First-principles data

r²SCAN run on monoclinic Ba2Ga3Al [Cm] finished: electrons per atom (filled shells, Ba 5p) = 5.9, band centre from the Fermi level (filled shells, Ba 5p) = -14.07 eV, electrons per atom (filled shells, Ga 4s) = 1.3, band centre from the Fermi level (filled shells, Ga 4s) = -6.29 eV, electrons per atom (filled shells, Ga 4p) = 2.5, band centre from the Fermi level (filled shells, Ga 4p) = -2.46 eV
r²SCAN run on tetragonal In8Sb [I4/mmm] finished: electrons per atom (filled shells, In 5s) = 1.3, band centre from the Fermi level (filled shells, In 5s) = -4.55 eV, electrons per atom (filled shells, In 5p) = 1.7, band centre from the Fermi level (filled shells, In 5p) = -3.62 eV, electrons per atom (filled shells, Sb 5s) = 1.7, band centre from the Fermi level (filled shells, Sb 5s) = -8.86 eV
r²SCAN run on MgPt6Ga8 [R-3] finished: reflectance (450 nm) = 51 %, reflectance (550 nm) = 46 %, reflectance (633 nm) = 43 %, reflectance (650 nm) = 42 %
r²SCAN run on Mg4Rh2Ag [R-3m] (remark: metallic, and in good metals electrons carry most of the heat) finished: bulk over shear modulus = 2.42, longitudinal sound speed = 4.77 km/s, transverse sound speed = 2.46 km/s, mean sound speed = 2.76 km/s, Debye temperature = 317 K, minimum lattice thermal conductivity = 0.80 W/(m K)
r²SCAN run on monoclinic La2Ir2In3 [C2/m] finished: resistivity times mean free path along worst axis = 27.8 ×10⁻¹⁶ Ω m²
r²SCAN run on OsSbSe [P21/c] finished: electrons per atom (filled shells, Se 4p) = 4.2, band centre from the valence band top (filled shells, Se 4p) = -4.47 eV
r2SCAN+rVV10 shifted to the HSE06 gap run on monoclinic Tl2(OH)Cl [P21/m] finished: refractive index at long wavelengths = 2.28, electronic permittivity = 5.19, refractive index at 589 nm = 2.43, birefringence at long wavelengths = 0.093, birefringence at 589 nm = 0.142, Abbe number = 10
r²SCAN run on trigonal AgCdGaF6 [P-31c] finished: mean Bader basin volume (Ag) = 20.5 Å³, mean Bader basin volume (Cd) = 15.2 Å³, mean Bader basin volume (Ga) = 6.5 Å³, mean Bader basin volume (F) = 14.5 Å³
r2SCAN+rVV10 run on rhombohedral RbK2SbCl6 [R3] finished: mean Bader charge (Rb) = 0.87 e, mean Bader charge (K) = 0.87 e, mean Bader charge (Sb) = 1.72 e, mean Bader charge (Cl) = -0.72 e
r2SCAN+rVV10 run on monoclinic RhGe2Te2Se2 [C2/m] finished: electrons per atom (filled shells, Rh 4d) = 8.3, band centre from the Fermi level (filled shells, Rh 4d) = -2.81 eV, electrons per atom (filled shells, Ge 4s) = 1.5, band centre from the Fermi level (filled shells, Ge 4s) = -8.35 eV, electrons per atom (filled shells, Ge 4p) = 2.4, electrons per atom (filled shells, Te 5s) = 1.8
r2SCAN+rVV10 run on CsLi2BaBr5 [P4/mmm] finished: energy above hull = 8 meV/atom, cohesive energy = 3.59 eV/atom, density = 4.07 g/cm³
r2SCAN+rVV10 run on La6Bi3SbAs2 [C2/m] finished: nearest neighbours (La–As) = 3.11 Å, nearest neighbours (La–Sb) = 3.22 Å, nearest neighbours (La–Bi) = 3.25 Å
HSE run on FeAsP [P21/c] finished: calculated least direct gap = 1.85 eV, calculated band gap with spin-orbit coupling = 1.38 eV
r2SCAN+U run on Ca2YWO6 [P21/c] finished: magnetisation = 0.090 T
r²SCAN run on rhombohedral Ta6Mn7 [R-3m] finished: states at Fermi level with spin-orbit coupling = 0.85 per eV per atom, cohesive energy with spin-orbit coupling = 5.30 eV/atom
r2SCAN+U+rVV10 run on monoclinic copper germanate (CuGeO3) [C2/m] finished: calculated least direct gap = 2.50 eV [expt.: CuGeO3 (dehydrated dioptase type, R-3): band gap = 3.47 eV (powder, 300 K, UV-VIS reflectance)]
r²SCAN run on orthorhombic Ba5NbN5 [Pbcm] finished: elastic constant (C44) = 21.2 GPa, elastic constant (C55) = 25.6 GPa, elastic constant (C66) = 17.2 GPa
r²SCAN run on tetragonal La2PoO2 [I4/mmm] finished: r2SCAN gap without the coupling = 2.08 eV
r²SCAN run on ScZr4Zn [P4/mmm] finished: electrons per atom (filled shells, Sc 3d) = 1.8, band centre from the Fermi level (filled shells, Sc 3d) = -1.05 eV, electrons per atom (filled shells, Zr 4d) = 3.2, band centre from the Fermi level (filled shells, Zr 4d) = -1.45 eV, electrons per atom (filled shells, Zn 3d) = 9.9, band centre from the Fermi level (filled shells, Zn 3d) = -7.34 eV
r2SCAN+rVV10 run on monoclinic InRuI6 [C2] finished: volume = 36 Å³ per atom
r2SCAN + SOC run on trigonal barium zinc tantalate (Ba3ZnTa2O9) [P-3m1] finished: valence spin splitting = 0.00 meV, valence spin splitting coefficient α = 0.00 eV Å, conduction split off energy = 0.33 eV, conduction spin splitting = 0.00 meV, conduction spin splitting coefficient α = 0.00 eV Å
r2SCAN+rVV10 run on tetragonal Sr7Sb3O2 [I4/mmm] finished: volume = 29 Å³ per atom
r²SCAN run on cubic MnCoSb [Fm-3m] finished: mean Bader basin volume (Mn) = 12.6 Å³, mean Bader basin volume (Co) = 12.9 Å³, mean Bader basin volume (Sb) = 24.2 Å³
r²SCAN run on tetragonal Hf2Pt9Bi [P4/mmm] finished: volume = 17 Å³ per atom